Calculated properties

hexagonal TaC (#194), starting from the NiAs-type structure by DFT (LDA) -> DOS within ~0.2 eV of EF 0.416 states/eV per atom, average band velocity magnitude at EF 4.725 10⁵ m/s, relative energy (rocksalt phase = 0) 379.3 meV per atom
rhombohedral VTiNbS6 (#146) by rev-vdW-DF2 -> DOS within ~0.2 eV of EF 0.559 states/eV per atom, spin polarisation of the electronic states near the Fermi level 30.48 %, highest spin moment of any atom 0.843 μ_B
tetragonal La2Li3AlGe4 (#115) by hybrid DFT (HSE06) -> DOS within ~0.2 eV of EF 0.073 states/eV per atom
trigonal Ga3BN2P2 (#156) by LDA+SOC -> DOS within ~0.2 eV of EF 0.092 states/eV per atom
cubic CoPt7 (#225), (001) plane strained biaxially by +2%, remaining dimensions unchanged by DFT (PBEsol) (remark: doubtful) -> DOS within ~0.2 eV of EF 1.533 states/eV per atom
monoclinic MoSn2S4Se2 (#12) by rev-vdW-DF2 -> DOS within ~0.2 eV of EF 0.558 states/eV per atom
tetragonal Sc5SnS4 (#87), in the unit cell of Sc5SnSe4 by DFT (r2SCAN) -> DOS within ~0.2 eV of EF 0.528 states/eV per atom
antiperovskite Co4N, uniaxially strained by +2% along [001] by DFT (PBEsol) -> DOS within ~0.2 eV of EF 1.349 states/eV per atom, spin polarisation of the electronic states near the Fermi level -78.76 %, highest spin moment of any atom 1.905 μ_B, E_MAE (easy axis > 0) -0.012 meV per atom, MAE per unit volume (positive for easy-axis anisotropy) -0.198 MJ/m³, orbital moment m_orb of the most strongly magnetic element 0.064 μ_B [experiment: Co4N (Pm-3m): ordered moment 1.48 μB (film, for Co, 300 K, XMCD)]